With LAK, we obtain for Cs2SiF6 (Fm-3m) a ΔEf of -3.45 eV atom⁻¹. Measurements on Cs2SiF6 (Fm-3m) find a formation enthalpy of -2801 kJ/mol, or -3.226 eV/atom (298 K).
Calculations on TlInGeCl3I3 (R3m) with DFT-LDA yield a ΔEf of -0.81 eV atom⁻¹.
Calculations on a (110) film of LiAg (about 11 Å thick) with r²SCAN yield a workfunction of 3.55 eV.
With GGA-PBE, we obtain for a (001)-oriented MnP-type RhGe surface (6.5 Å thick film) a workfunction of 4.49 eV.
Calculations on neutral Li_{i} in ZnSiN2 (R3m) (28-atom supercell, referenced to the pure elements) with PET-OMat-S+D3(BJ) (machine-learned potential) yield a formation energy E_f of -0.13 eV.
Calculations on a (100)-oriented Mg3H2Cl4 surface (I4/mmm) (7.3 Å thick film) with PBE+D3 yield an ionization potential (IP) of 7.59 eV.
With GGA-PBEsol, we obtain for a (11-20)-oriented SnGeSi surface (P3m1) (hydrogen-terminated film, 6.2 Å thick) an ionization potential (IP) of 4.65 eV.
With GGA-PBEsol, we obtain for ScIn3O6 (Pc) an electron effective mass of 0.25 m₀.
Calculations on a (101)-oriented φ-AgIn2 surface (I4/mcm) (4.5 Å thick film) with GGA-PBEsol (remark: doubtful) yield a mean density of states in a window of roughly ±0.2 eV centred on EF of 0.566 states/eV per atom.
With GGA-PBEsol, we obtain for S_{Se} in a sheet of Sb2SeTe2 (1 out of 7) (remark: doubtful) a CBM depth below vacuum of 4.33 eV.
Calculations on a sheet of Ga3Se2S (Cm) (1 layer) with PBE+D3(BJ) yield an electron effective mass of 0.19 m₀.
Calculations on the (0001) surface of ilmenite-type ZnSnO3 (R-3) (9.5 Å film) with GGA-PBEsol yield a CBM depth below vacuum of 5.23 eV.
With vdW-DF-C09, we obtain for neutral F_{i} in ordered ZnS0.5Se0.5 (P3m1) (+3% biaxial strain in the (0001) plane, 36-atom supercell) a theoretical max. energy gap near EF of 1.805 eV and a theoretical energy gap between occupied and unoccupied states of 0.000 eV.
Calculations on InGaAlSb3 (P3m1) with GGA-PBEsol (remark: doubtful) yield a single-crystal elastic constant C44 of 22.66 GPa, a Poisson's ratio νH in the Hill approximation of 0.296, a calculated Vickers hardness (empirical relation) of 3.476 GPa, a speed of sound (longitudinal, polycrystalline) of 3.915 km/s, a polycrystalline shear wave velocity of 2.108 km/s and a Debye temperature from elastic constants of 223.5 K.
With r²SCAN, we obtain for the (100) surface of FePtPd2Ni2 (C2) (4.3 Å film) a total magnetic moment per atom of 0.97 μ_B/atom.
With optB86b-vdW, we obtain for Sn5C3 (P-43m) a mean density of states in a window of roughly ±0.4 eV centred on EF of 0.286 states/eV per atom.
Calculations on the (101) surface of CaFe2P2 (I4/mmm) (3.6 Å film) with GGA-PBE (remark: doubtful) yield an average distance from each atom to its closest neighbor of 2.308 Å, a film thickness measured between the outermost atomic centers of 2.579 Å and a minimum interatomic distance of 2.147 Å.
With GGA-PBEsol, we obtain for Pd4Se (P-421c) a ΔEf of -0.17 eV atom⁻¹.
Calculations on MnNiSeTe (P3m1) with GGA-PBE (remark: doubtful) yield a total magnetic moment per atom of 0.80 μ_B/atom.
With r²SCAN, we obtain for the (110) surface of Nb2Cr2CN (P4mm) (4.3 Å film) a mean density of states in a window of roughly ±0.2 eV centred on EF of 0.498 states/eV per atom.
With r²SCAN, we obtain for Hf5ZrSi2O16 (I-4m2) (remark: doubtful) a hole effective mass (harmonic mean over directions) of 2.916 m₀.
Calculations on a (001)-oriented Pt surface (Fm-3m) (9.9 Å thick film) with GGA-PBE yield a theoretical band gap of 0.00 eV. In the lab, bulk Pt (Fm-3m) shows a band gap of 0 eV (a metal, no gap).
Calculations on neutral C_{i} in Zr2CN (P4/nmm) (32-site supercell) with GGA-PBEsol yield a mean density of states in a window of roughly ±0.4 eV centred on EF of 0.244 states/eV per atom.
With GGA-PBE, we obtain for a (010)-oriented PdNiGeSi surface (Pmc21) (17.8 Å thick film) a mean density of states in a window of roughly ±0.2 eV centred on EF of 0.403 states/eV per atom.